Computed values

| Compound | Space group | System | measured | Theory | Remark | Result |
|---|---|---|---|---|---|---|
| corundum-type Co₄Nb₂O₉ | - | - | static permittivity = 16.4 (ordered corundum-type, ceramic, at microwave frequencies) | r2SCAN+D4, with PBEsol+U's ε∞ | - | low-frequency dielectric constant 21 |
| calomel (dimercury dichloride) | - | - | - | r2SCAN+D4 | the highest polar mode's | TO phonon frequency at Γ 228 cm⁻¹ |
| rubidium tetrachlorocuprate(II) (Rb₂CuCl₄) | Cmce, No. 64 | - | - | vdW-DF3-opt2 | - | spin moment per Cu atom 0.42 μB |
| sulvanite-type copper niobium sulfide | - | - | a = 5.501 Å (powder XRD) | LAK | - | cell parameter a 5.595 angstrom |
| rhombohedral Bi2Se3 | R-3m | - | formation enthalpy = -140.2 kJ/mol, or -0.2906 eV/atom (298 K) | r2SCAN+D4 | - | formation energy -0.4 eV atom⁻¹ |
| sulvanite copper niobium selenide | - | - | a = 5.654 Å (powder) | GGA-PBE | - | cell parameter a 5.726 angstrom |
| barium zinc fluoride (BaZnF₄) | Cmc2₁, No. 36 | - | - | RPBE, Reuss's bound, as under hydrostatic pressure | - | B0 47 GPa |
| zircon-type holmium(III) phosphate | - | - | highest zone-centre phonon = 1055 cm⁻¹ (295 K, micro-Raman) | optB88-vdW | without LO-TO splitting | highest-frequency Γ mode without LO–TO splitting 1021 cm⁻¹ |
| metallic rhodium (Rh) | - | - | longitudinal speed of sound = 6 km/s, transverse speed of sound = 3470 m/s, Debye temperature = 528.6 K (polycrystal, calorimetric, adiabatic calorimetry at 1.4-4.2 K) | PBE+D3 | - | vL 6.37 km/s; vT 3.67 km/s; Debye temperature TD 505 K |
| Cs3Bi2I6Cl3 | P-3m1 | on the r2SCAN+rVV10 structure | band gap = 2.07 eV | G0W0 and the Bethe-Salpeter equation, for the lowest exciton, which may be dark or indirect | - | calculated optical gap 3.19 eV |
| otavite (cadmium(II) carbonate) | - | - | volume = 11.39 Å³/atom (diffraction) | AM05 | - | mean atomic volume 12 Å3/atom |
| 2H-tungsten(IV) selenide | - | using the r2SCAN-rVV10 relaxed structure | band gap = 1.2 eV (2H) | G₀W₀@r2SCAN, plus r2SCAN's shift by spin-orbit coupling | - | calculated VBM–CBM gap 1.4 eV |
| indium monophosphide (InP) | - | using the r2SCAN-rVV10 relaxed structure | band gap = 1.41 eV | DD-r2SCANH with spin-orbit coupling | - | calculated Eg^dir 1.53 eV |
| D022 vanadium trialuminide | I4/mmm, No. 139 | - | formation enthalpy = -111 kJ/mol (at 298 K, by calorimetry) | r2SCAN+rVV10 | - | formation energy -0.3 eV atom⁻¹ |
| monoclinic NiP2 | C2/c | - | formation enthalpy = -129.3 kJ/mol, or -0.4467 eV/atom (298 K, relative to white phosphorus) | vdW-DF2 | - | formation energy -0.3 eV atom⁻¹ |
| magnesite (MgCO3) | R-3c | - | - | LAK | - | calculated VBM–CBM gap 5.9 eV |
| Bi1 O9 Sm1 W2 | Pnma, No. 62 | - | volume = 14.09 Å³/atom (293 K, diffraction) | rVV10 | - | mean atomic volume 15 Å3/atom |
| CaC2-type lutetium dicarbide | I4/mmm, No. 139 | - | - | vdW-DF-cx | - | mean atomic volume 12 Å3/atom |
| osmium(IV) oxide (OsO₂) | P4₂/mnm, No. 136 | - | cohesive energy = 5.47 eV per atom (heats of formation) | r²SCAN | - | energy of cohesion 5.65 eV atom⁻¹ |
| B1 Re3 | Cmcm, No. 63 | - | - | r²SCAN | from a calculation that gave no moduli | elastic stiffness constant C11 622 GPa; elastic stiffness constant C12 282 GPa; elastic stiffness constant C13 279 GPa; elastic stiffness constant C33 594 GPa; elastic stiffness constant C44 -21.8 GPa; elastic stiffness constant C66 243 GPa |
| Ce1 Na1 P2 Se6 | P2₁/c, No. 14 | - | - | r2SCAN0 | - | spin moment per Ce atom 1.00 μB |
| beta-Bi₂Mo₂O₉ | - | - | - | HSE06+D3 | D3 may have made this false | cell parameter a 11.760 angstrom; unit-cell edge length b 10.718 angstrom; cell length c 16.666 angstrom; lattice angle β 134.68 ° |
| MnP-type cobalt monophosphide | - | - | - | r2SCANh | - | elastic stiffness constant C33 361 GPa; elastic stiffness constant C44 115 GPa; elastic stiffness constant C66 124 GPa |
| NaCl-type calcium monotelluride | - | - | formation enthalpy = -263.6 kJ/mol (B1, 298.15 K) | AM05 | - | formation energy -1.6 eV atom⁻¹ |